First-principles data

In₃Al₂N₃P₂ (010) [Cm], 7.2 Å thick film by r2SCAN+rVV10 -> calculated direct gap E_g,dir 1.467 eV
Sn₂GeSi (101̄0) [P3̄m1], H-terminated 7.3 Å slab by DFT-HSE06 (remark: doubtful) -> calculated direct gap E_g,dir 0.382 eV
InAl₃As₄ (112̄0) [P3m1], 8.2 Å thick film by DFT-r2SCAN -> calculated direct gap E_g,dir 2.029 eV
Na₂ThAg₂Se₄ (001) [C2/m], 20.8 Å thick film by HISS -> calculated direct gap E_g,dir 2.365 eV
InSnTe [R-3m], sheet, 2 layers by r2SCAN+rVV10 -> calculated direct gap E_g,dir 0.453 eV
InBiS2 [C2/m], (010) surface, 9.3 Å film by r2SCAN+SOC (remark: doubtful: the gap is so narrow that the bands may be crossed or inverted) -> calculated direct gap E_g,dir 0.130 eV
Ag₂HgGeSSe₃ (010) [Cm], 12.4 Å thick film by HISS -> calculated direct gap E_g,dir 1.899 eV
CaYCuTe₃ (010) [P2₁/m], 4.2 Å thick film by DFT-HSE06 -> calculated direct gap E_g,dir 2.325 eV
Na₂Cu₂ZrS₄ (010) [C2/m], 3.7 Å thick film by HSE12s -> calculated direct gap E_g,dir 3.362 eV
TlHClBr [Cm], (010) surface, 15.0 Å film by HISS -> calculated direct gap E_g,dir 4.710 eV
La2Pt2SbP [P3m1], (11-20) surface, 4.4 Å film by DFT-HSE06 -> calculated direct gap E_g,dir 0.697 eV
RuNbO4 [P-421m], (001) surface, 11.5 Å film by DFT-HSE06 (remark: doubtful) -> calculated direct gap E_g,dir 0.695 eV
HfTiSe₃Te [Pm] by HISS (remark: doubtful) -> calculated direct gap E_g,dir 0.451 eV
SnZrO₃ [R3̄], 2D sheet, 2 monolayers by r2SCAN+rVV10 -> calculated direct gap E_g,dir 3.477 eV
ZrTiO₄ (110) [I4₁md], 4.7 Å thick film by HSEsol -> calculated direct gap E_g,dir 5.448 eV; vs observed: bulk ZrTiO4 (alloy, Pbcn): band gap = 3.65 eV (diffuse reflectance at room temperature)
Tl4InBr5 [I4/m] by vdW-DF3-opt1 -> calculated direct gap E_g,dir 1.854 eV
CaO [P63/mmc], (0001) surface, 9.5 Å film by HISS -> calculated direct gap E_g,dir 4.887 eV; vs observed: bulk CaO (NaCl structure, Fm-3m): smallest direct gap = 6.88 eV (2 K, at X)
CdS [P42/mnm], (001) surface, 10.4 Å film by DFT (LDA) -> calculated direct gap E_g,dir 1.308 eV; vs observed: bulk CdS (wurtzite, P63mc): band gap = 2.41 eV (direct)
InAl4P3Sb2 [R3m], (11-20) surface, 6.2 Å film by DFT-PBEsol -> calculated direct gap E_g,dir 0.164 eV
CsMgTlCl₆ (112̄0) [P312], 6.6 Å thick film by HISS+SOC -> calculated direct gap E_g,dir 3.939 eV
CdZnGe2O6 [C2/c], (001) surface, 10.6 Å film by BLYP -> calculated direct gap E_g,dir 1.273 eV
Cs₂PoCl₂Br₄ [I4/mmm] by SCAN+rVV10 -> calculated direct gap E_g,dir 3.176 eV
Cs₂MgCl₄ (100) [I4/mmm], 12.6 Å thick film by N12-SX -> calculated direct gap E_g,dir 5.525 eV
Cd₃Zn₂S₂Te₃ (112̄0) [R3m], 4.3 Å thick film by DFT-r2SCAN -> calculated direct gap E_g,dir 2.624 eV
MgZn₃O₄ [I4/mmm] by HISS -> calculated direct gap E_g,dir 5.471 eV; vs observed: Mg0.25Zn0.75O (alloy, wurtzite, P63mc): band gap = 3.8 eV (film, 300 K, optical absorption)
SrZnOTe [Cmc21], (100) surface, 10.6 Å film by DFT-HSE06 -> calculated direct gap E_g,dir 2.997 eV
CdHgTe2 [Pnma], (001) surface, 18.0 Å film by DFT (LDA) -> calculated direct gap E_g,dir 0.732 eV
LaTiAlGe₂ (100) [I4̄m2], 4.1 Å thick film by DFT-PBEsol -> calculated direct gap E_g,dir 0.271 eV
BaYNO (100) [Pca2₁], 10.7 Å thick film by DFT-r2SCAN -> calculated direct gap E_g,dir 1.455 eV
Mg₂Cd₃Te₅ (100) [C2], 5.1 Å thick film by HSE03 -> calculated direct gap E_g,dir 2.161 eV; vs observed: Cd0.6Mg0.4Te (alloy, F-43m): band gap = 2.35 eV (film, 5 K)
Rb₂YScS₄ (112̄0) [P3̄m1], 3.9 Å thick film by HISS -> calculated direct gap E_g,dir 4.295 eV
BaSI [C2/m] by HSEsol+SOC -> calculated direct gap E_g,dir 2.722 eV, hole effective mass m_h* harmonically averaged over directions 1.738 m_e